| formula | symmetry | theory | result | expt. |
|---|---|---|---|---|
| K3SbSe4 | R3c | r²SCAN | density-of-states mass of the electrons 0.79 mₑ; density-of-states mass of the holes 2.65 mₑ; electrons' least distance to the next band, among the states near their edge 0.19 eV; electron mass in the lightest direction 0.83 mₑ; electron mass in the heaviest direction 0.87 mₑ; distance from the electrons' edge to the other spin's 0.00 eV | - |
| OsHo₆O₁₂ | R3̄, No. 148 | r2SCAN+rVV10 | density-of-states mass of the electrons 3.94 mₑ; density-of-states mass of the holes 4.09 mₑ; electrons' least distance to the next band, among the states near their edge 3.94 eV; electron mass in the lightest direction 4.43 mₑ; electron mass in the heaviest direction 5.65 mₑ; distance from the electrons' edge to the other spin's 0.61 eV | - |
| Al₂CaSiN₄ | I4̄2m, No. 121 | a calculation of effective masses (r2SCAN on HSE06's structure, without spin-orbit coupling) | density-of-states mass of the electrons 0.37 mₑ; density-of-states mass of the holes 3.92 mₑ; mean hole mass 2.54 mₑ; electrons' least distance to the next band, among the states near their edge 0.33 eV; electron mass in the lightest direction 0.35 mₑ; electron mass in the heaviest direction 0.44 mₑ | - |
| scheelite-type HfGeO₄ | - | r2SCAN, without spin-orbit coupling, at 300 K | density-of-states mass of the electrons 2.55 mₑ; density-of-states mass of the holes 9.83 mₑ | - |
| Bi₄As₂S₃ | P3̄m1, No. 164 | r²SCAN | density-of-states mass of the electrons 0.35 mₑ; density-of-states mass of the holes 2.30 mₑ; mean hole mass in r2SCAN 0.41 mₑ; electrons' least distance to the next band, among the states near their edge 0.47 eV; electron mass in the lightest direction 0.10 mₑ; distance from the electrons' edge to the other spin's 0.00 eV | - |
| Ca2MgSi2O7 | P-421m | r2SCAN+rVV10 | density-of-states mass of the electrons 0.50 mₑ; density-of-states mass of the holes 7.51 mₑ; electrons' least distance to the next band, among the states near their edge 1.43 eV; electron mass in the lightest direction 0.49 mₑ; electron mass in the heaviest direction 0.55 mₑ; distance from the electrons' edge to the other spin's 0.00 eV | - |
| TiS₃ | P2₁/m, No. 11 | r²SCAN | density-of-states mass of the electrons 1.19 mₑ; density-of-states mass of the holes 1.56 mₑ; mean hole mass in r2SCAN 0.82 mₑ; electrons' least distance to the next band, among the states near their edge 0.34 eV; electron mass in the lightest direction 0.42 mₑ; electron mass in the heaviest direction 2.92 mₑ | hole mass 0.95 m_e (along b, nano-ARPES) |
| Mg5SeS4 | I4/mmm | a calculation of effective masses (r2SCAN on HSE06's structure, without spin-orbit coupling) | density-of-states mass of the electrons 0.72 mₑ; density-of-states mass of the holes 3.10 mₑ; mean hole mass 1.03 mₑ; electrons' least distance to the next band, among the states near their edge 0.19 eV; electron mass in the lightest direction 0.36 mₑ; electron mass in the heaviest direction 0.37 mₑ | - |
| MgSnP2 | I-42d | r2SCAN, without spin-orbit coupling, at 300 K | density-of-states mass of the electrons 0.18 mₑ; density-of-states mass of the holes 0.80 mₑ | - |
| ordered Cd₀.₈Zn₀.₂Te | I4̄, No. 82 | r2SCAN+rVV10 | density-of-states mass of the electrons 0.10 mₑ; density-of-states mass of the holes 1.61 mₑ; electrons' least distance to the next band, among the states near their edge 2.59 eV; electron mass in the lightest direction 0.10 mₑ; electron mass in the heaviest direction 0.10 mₑ; distance from the electrons' edge to the other spin's 0.00 eV | - |
| ordered CdGeAs₀.₅P₁.₅ | C2, No. 5 | r2SCAN, without spin-orbit coupling, at 300 K | density-of-states mass of the electrons 0.08 mₑ; density-of-states mass of the holes 0.33 mₑ | - |
| InMg₂AgTe₄ | I4̄2m, No. 121 | r2SCAN+rVV10, without spin-orbit coupling, at 300 K | density-of-states mass of the electrons 0.17 mₑ; density-of-states mass of the holes 2.56 mₑ | - |
| HfSiO4 | I41/amd | r2SCAN+rVV10 | density-of-states mass of the electrons 10.38 mₑ; density-of-states mass of the holes 3.33 mₑ; electrons' least distance to the next band, among the states near their edge 0.00 eV; electron mass in the lightest direction 1.61 mₑ; electron mass in the heaviest direction 18.28 mₑ; distance from the electrons' edge to the other spin's 0.00 eV | - |
| Hf₃Li₄S₈ | R3̄m, No. 166 | r2SCAN+rVV10 | density-of-states mass of the electrons 1.38 mₑ; density-of-states mass of the holes 1.86 mₑ; electrons' least distance to the next band, among the states near their edge 0.00 eV; electron mass in the lightest direction 0.54 mₑ; electron mass in the heaviest direction 1.59 mₑ; distance from the electrons' edge to the other spin's 0.00 eV | - |
| wurtzite-stannite CdCu₂SiSe₄ | - | r2SCAN+rVV10 | density-of-states mass of the electrons 0.12 mₑ; density-of-states mass of the holes 1.02 mₑ; electrons' least distance to the next band, among the states near their edge 0.69 eV; electron mass in the lightest direction 0.12 mₑ; electron mass in the heaviest direction 0.14 mₑ; distance from the electrons' edge to the other spin's 0.00 eV | - |
| hexagonal InErO₃ | - | r2SCAN+rVV10 | density-of-states mass of the electrons 0.37 mₑ; density-of-states mass of the holes 7.33 mₑ; electrons' least distance to the next band, among the states near their edge 0.96 eV; electron mass in the lightest direction 0.38 mₑ; electron mass in the heaviest direction 0.40 mₑ; distance from the electrons' edge to the other spin's 0.00 eV | - |
| Ho2Mn2O7 | Fd-3m | r2SCAN+rVV10 | density-of-states mass of the electrons 1.10 mₑ; density-of-states mass of the holes 4.26 mₑ; electrons' least distance to the next band, among the states near their edge 0.00 eV; electron mass in the lightest direction 1.11 mₑ; electron mass in the heaviest direction 1.11 mₑ; distance from the electrons' edge to the other spin's 0.54 eV | - |
| AlCdCuTe₃ | Cm, No. 8 | r2SCAN+rVV10 | density-of-states mass of the electrons 0.13 mₑ; density-of-states mass of the holes 1.18 mₑ; electrons' least distance to the next band, among the states near their edge 0.90 eV; electron mass in the lightest direction 0.12 mₑ; electron mass in the heaviest direction 0.18 mₑ; distance from the electrons' edge to the other spin's 0.00 eV | - |
| chalcopyrite AlCuTe₂ | - | r2SCAN+rVV10 | density-of-states mass of the electrons 1.32 mₑ; density-of-states mass of the holes 0.76 mₑ; electrons' least distance to the next band, among the states near their edge 0.00 eV; electron mass in the lightest direction 0.36 mₑ; electron mass in the heaviest direction 0.46 mₑ; distance from the electrons' edge to the other spin's 0.00 eV | - |
| CuMg2GaS4 | I-42m | r²SCAN | density-of-states mass of the electrons 0.25 mₑ; density-of-states mass of the holes 4.40 mₑ; electrons' least distance to the next band, among the states near their edge 0.66 eV; electron mass in the lightest direction 0.25 mₑ; electron mass in the heaviest direction 0.28 mₑ; distance from the electrons' edge to the other spin's 0.00 eV | - |
| Li2GeO3 | Cmc21 | r²SCAN | density-of-states mass of the electrons 0.54 mₑ; density-of-states mass of the holes 7.56 mₑ; electrons' least distance to the next band, among the states near their edge 3.29 eV; electron mass in the lightest direction 0.48 mₑ; electron mass in the heaviest direction 0.59 mₑ; distance from the electrons' edge to the other spin's 0.00 eV | - |
| TaTl₃Se₂S₂ | P4̄2₁m, No. 113 | r2SCAN+rVV10 | density-of-states mass of the electrons 2.73 mₑ; density-of-states mass of the holes 3.85 mₑ; electrons' least distance to the next band, among the states near their edge 0.00 eV; electron mass in the lightest direction 0.85 mₑ; electron mass in the heaviest direction 1.16 mₑ; distance from the electrons' edge to the other spin's 0.00 eV | - |
| AlSe | R3m, No. 160 | r²SCAN | density-of-states mass of the electrons 1.49 mₑ; density-of-states mass of the holes 2.71 mₑ; electrons' least distance to the next band, among the states near their edge 1.22 eV; electron mass in the lightest direction 0.46 mₑ; electron mass in the heaviest direction 0.88 mₑ; distance from the electrons' edge to the other spin's 0.00 eV | - |
| Zn₃SeS₂ | Cc, No. 9 | a calculation of effective masses (r2SCAN on HSE06's structure, without spin-orbit coupling) | density-of-states mass of the electrons 0.17 mₑ; density-of-states mass of the holes 1.43 mₑ; mean hole mass 0.77 mₑ; electrons' least distance to the next band, among the states near their edge 1.10 eV; electron mass in the lightest direction 0.18 mₑ; electron mass in the heaviest direction 0.18 mₑ | - |